{"compound": "WPt2Co", "space_group": "Cmcm", "method": "AM05", "density of states within about 0.2 eV of the Fermi level [states/eV per atom]": 0.921, "spin polarisation near the Fermi level [%]": -28.15, "largest spin moment on one atom [μB]": 0.356}
{"compound": "AsSb2Te4", "space_group": "R-3m", "method": "rev-vdW-DF2", "volume [Å³/atom]": 30.5}
{"compound": "ilmenite cadmium metastannate", "space_group": "R-3", "system": "-2% uniaxial strain along [11-20]", "expt.": "unstrained CdSnO3 (ilmenite, R-3): band gap = 3.07 eV", "method": "DD-RSH-CAM", "calculated smallest direct gap [eV]": 4.103}
{"compound": "ordered SrIn0.75Al0.25", "space_group": "Pmm2", "method": "LDA", "density of states within about 0.2 eV of the Fermi level [states/eV per atom]": 0.639}
{"compound": "InGe2", "space_group": "I4/mmm", "method": "MACE-MPA-0 (machine-learned potential)", "remark": "doubtful: it relaxed to a cell whose proportions differ from the given one's by over 8%", "elastic constant C11 [GPa]": 40.55, "elastic constant C12 [GPa]": 48.06, "elastic constant C13 [GPa]": 42.15, "elastic constant C33 [GPa]": 46.17, "elastic constant C44 [GPa]": 3.13}
{"compound": "MgFeC2O6", "space_group": "R-3", "method": "r²SCAN", "largest spin moment on one atom [μB]": 3.678}
{"compound": "Ti4Nb4W4CoCu3", "space_group": "P-43m", "method": "r²SCAN", "magnetic moment [μB/atom]": 0.10}
{"compound": "K5H4Br", "space_group": "R-3m", "method": "r²SCAN", "volume [Å³/atom]": 25.5}
{"compound": "FeCo4AgGa2", "space_group": "P4/mmm", "system": "on the lattice of FeRh4AgGa2", "method": "SCAN+rVV10", "magnetic moment [μB/atom]": 1.14}
{"compound": "Lu6CN2", "space_group": "C2/m", "method": "HISS", "calculated band gap [eV]": 0.00}
{"compound": "In2Ga2Te3S", "space_group": "Cm", "method": "PET-OMAD-S (machine-learned potential)", "remark": "doubtful: the cells may differ in a second way, such as a distortion that only some of them made, so their differences needn't come from the stated change", "energy relative to the Fmm2 order [meV/atom]": -0.736}
{"compound": "TiCo2Ge", "space_group": "Pm-3m", "expt.": "TiCo2Ge (Fm-3m): formation enthalpy = -237 kJ/mol, or -0.615 eV per atom (give or take 0.039, at 298 K, by direct synthesis calorimetry)", "method": "GGA-PBEsol", "formation energy [eV/atom]": -0.39}